DFT results

SnGe$_{2}$N$_{4}$ [Pm, No. 6] was studied in MACE-MPA-0 (machine-learned potential), where its energy of formation equals 0.1 eV per atom.
Within PBEsol, cryolite-type Na$_{3}$LuF$_{6}$ is found to have an energy of formation of -3.3 eV per atom.
Within PBE, Hf$_{3}$ZrO$_{8}$ (hafnium zirconium oxide) [I$\bar{4}$2m, No. 121] is found to have an energy of formation of -3.4 eV per atom.
rock-salt ZrC [Fm-3m] was studied in r²SCAN, where its energy of formation equals -1.1 eV per atom. As measured, it has a formation enthalpy of -47.7 kcal/mol (298 K).
Within PBE, fluorite-type SnO$_{2}$ is found to have an energy of formation of -1.4 eV per atom. Experiment gives SnO2 (tetragonal, P42/mnm) a formation enthalpy of -580.7 kJ/mol (298 K).
Within PET-OMat-S (machine-learned potential), Ge2BiSb3Te8 [Cm] is found to have an energy of formation of 0.0 eV per atom.
MgAgFeF6 [P321] was studied in PBE+U, where its energy of formation equals -2.7 eV per atom.
Within PBE, LiTaO$_{3}$ (lithium tantalum oxide) [P4/mbm, No. 127] is found to have an energy of formation of -2.6 eV per atom. Measurements on LiTaO3 (hexagonal, R3c) find a formation enthalpy of -1419.2 kJ/mol (298 K).
Within PBE, Hf$_{4}$ZrC$_{2}$N$_{3}$ [Imm2, No. 44] is found to have an energy of formation of -1.5 eV per atom.
Within PET-OMat-S (machine-learned potential), intermetallic PdNi$_{3}$ [P4/mmm, No. 123] is found to have an energy of formation of 0.0 eV per atom.
Within r²SCAN, WZrS3Se [P3m1] (remark: doubtful: it includes the strain energy of another functional's geometry) is found to have an energy of formation of -1.0 eV per atom.
Y$_{2}$GaVO$_{7}$ (yttrium gallium vanadium oxide) [Cm, No. 8] was studied in PBE, where its energy of formation equals -2.9 eV per atom.
Mo$_{4}$S$_{7}$Se [Cm, No. 8] was studied in LDA (remark: doubtful: it includes the strain energy of another functional's geometry), where its energy of formation equals -1.0 eV per atom.
CdCrSe$_{2}$ (cadmium chromium selenide) [R3m, No. 160] was studied in PET-OMat-S (machine-learned potential), where its energy of formation equals -0.4 eV per atom.
RbTiOSe [Pmm2] was studied in SevenNet-0 (machine-learned potential) (remark: doubtful: it relaxed to a cell whose proportions differ from the given one's by over 8%), where its energy of formation equals -1.7 eV per atom.
AlIn$_{3}$O$_{6}$ (aluminum indium oxide) [R3, No. 146] was studied in LDA (remark: doubtful: it includes the strain energy of another functional's geometry), where its energy of formation equals -2.2 eV per atom.
Within revPBE, VGeO$_{4}$ [Cmmm, No. 65] (remark: doubtful: it includes the strain energy of another functional's geometry) is found to have an energy of formation of -1.8 eV per atom.
Within PET-OMAD-S (machine-learned potential), Sr6N2BiP [Fm-3m] is found to have an energy of formation of -0.9 eV per atom.
ZrSnCl$_{6}$ (zirconium tin chloride) [P$\bar{3}$1m, No. 162] was studied in rev-vdW-DF2, where its energy of formation equals -1.6 eV per atom.
intermetallic MgAg$_{2}$ [Cmcm, No. 63] was studied in r²SCAN (remark: doubtful: it includes the strain energy of another functional's geometry), where its energy of formation equals -0.1 eV per atom.
Li$_{3}$Ge$_{2}$ (lithium germanide) [P4/mbm, No. 127] was studied in optB88-vdW (remark: doubtful: it includes the strain energy of another functional's geometry), where its energy of formation equals -0.3 eV per atom.
Within PBE, tetragonal SrTiO$_{3}$ [I4/mcm, No. 140] is found to have an energy of formation of -3.2 eV per atom. When SrTiO3 (perovskite, Pm-3m) is measured, the formation enthalpy is -1653 kJ/mol (galvanic cell measurements).
BaScIr$_{6}$Si$_{4}$ (barium scandium iridium silicide) [P6/mmm, No. 191] was studied in PBE (remark: doubtful: it includes the strain energy of another functional's geometry), where its energy of formation equals -0.6 eV per atom.
Rb2Ni3S4 [Fmmm] was studied in WC, where its energy of formation equals -0.8 eV per atom.
Within PBEsol, Cd$_{2}$In$_{3}$ScO$_{8}$ (cadmium indium scandium oxide) [R$\bar{3}$m, No. 166] is found to have an energy of formation of -1.9 eV per atom.
Within r²SCAN, Ga$_{3}$Al$_{5}$As$_{8}$ (gallium aluminum arsenide) [P3m1, No. 156] (P3m1 ordering, 12% unlike pairs) is found to have an energy of formation of -0.6 eV per atom.
Within r²SCAN, TiHf$_{2}$O$_{6}$ (titanium hafnium oxide) [C222, No. 21] is found to have an energy of formation of -3.3 eV per atom.
MgHg$_{4}$Te$_{5}$ (magnesium mercury telluride) [I$\bar{4}$m2, No. 119] was studied in PBE, where its energy of formation equals -0.3 eV per atom.
BaAl$_{2}$ZrO$_{6}$ (barium aluminum zirconium oxide) [Imm2, No. 44] was studied in PBEsol, where its energy of formation equals -3.0 eV per atom.
W2Mo2Se7Te [P3m1] was studied in PBE+D3(BJ), where its energy of formation equals -0.6 eV per atom.
HfWO$_{5}$ (hafnium tungsten oxide) [I4mm, No. 107] was studied in r²SCAN+D3(BJ), where its energy of formation equals -2.7 eV per atom.
GeBi$_{4}$Te$_{7}$ [P$\bar{3}$m1, No. 164] was studied in vdW-DF-cx (remark: doubtful: it includes the strain energy of another functional's geometry), where its energy of formation equals -0.2 eV per atom. As measured, it has a formation enthalpy of -191 kJ/mol (quantitative DTA).